DFT results

formula, space group, system, functional, remark, result, experiment
diamond cubic Si, Fd-3m, "Vac_Si–Vac_Si pair, lowest formation energy configuration for each q", HSE06, the spin is unsure, "ΔEf (q = 0) at a hydrostatic volume change ΔV/V0 = -1.5% -285 meV; ΔEf (q = 0) at a hydrostatic volume change ΔV/V0 = +1.5% 238 meV; formation energy relative to the unstrained crystal at -2% biaxial strain in the (001) plane, most stable orientation, defect charge 0 -1015 meV; formation energy relative to the unstrained crystal at +2% biaxial strain in the (001) plane, most stable orientation, defect charge 0 117 meV; formation enthalpy change of the defect in charge state 0 with uniaxial loading along [110] to -1% strain, preferred orientation -414 meV; formation enthalpy change of the defect in charge state 0 with uniaxial loading along [110] to +1% strain, preferred orientation -1 meV", -
"aqueous conversion of [As(HPO4)(OH)4]⁻ (trigonal bipyramidal, singlet, ligand bound by 1 phosphoryl O, protonated at phosphoryl O) to [AsO(HPO4)(OH)2]⁻ (tetrahedral, singlet, ligand bound by 1 phosphoryl O, protonated at phosphoryl O)", -, "balanced by liquid water; ligand, in any protonation state: phosphate", LC-ωPBE-D3(BJ)/SMD//B3LYP-D4 with no outer waters, not checked against measurements, ΔG°(25 °C) -4.7 kJ/mol, -
Au2Ga2In, P63/mmc, -, PBEsol, -, cell length a 4.2113 Å; lattice parameter c 12.9531 Å, "a = 4.205, c = 12.967 Å (powder X-ray diffraction)"
atomic O on Ru(0001)-(1×1)-H (H in fcc hollows), -, "coverage 0.99 per nm², reacted: OH (with H from the surface, on Ru)", vdW-DF2, not checked against measurements; other products may be lower, reactive adsorption energy from the gas (negative if exothermic) -4.73 eV, -
θ-Al2O3, -, "Vac_Al center, charge state -1, total spin 1, Al site coordinated by 4 O at a mean distance of 1.77 Å, point group approx. C2h", PBEsol on HSE06 geometries, -, total spin population on the Al atoms -0.02 electrons; total spin population on the O atoms 2.02 electrons, -
STl, R-3m, r2SCAN-optimized geometry, PBEsol + Boltzmann transport with a constant mean free path, "not checked against measurements; without dispersion, so weakly bound layers or chains may lie too far apart; it has a gap, or nearly one, in some functional, so may be no metal", "orbital MR (B ⊥ I, Bλ = 100 T nm, three-axis average) 1.9 %; orbital MR (B ⊥ I, Bλ = 1000 T nm, three-axis average) 120 %; orbital contribution to the longitudinal magnetoresistance at Bλ = 100 T nm, averaged over x, y and z 0.45 %; orbital contribution to the longitudinal magnetoresistance at Bλ = 1000 T nm, averaged over x, y and z 11 %", -
NiCp2 adsorbed on bare W(110), -, molecularly adsorbed at 0.88 per nm², r²SCAN+rVV10, "this method missed its lab check; partly dissociated, with a bond stretched by over 18%", "adsorption energy, negative when adsorption is favourable -5.28 eV", -
interstitial Ti in amorphous Ta2N, -, "relaxed from the largest voids, site-averaged", RPBE on r²SCAN geometries, not checked against measurements; a learned potential made the glass; the glass settled further at some sites, dissolution energy relative to bulk Ti -0.67 eV, -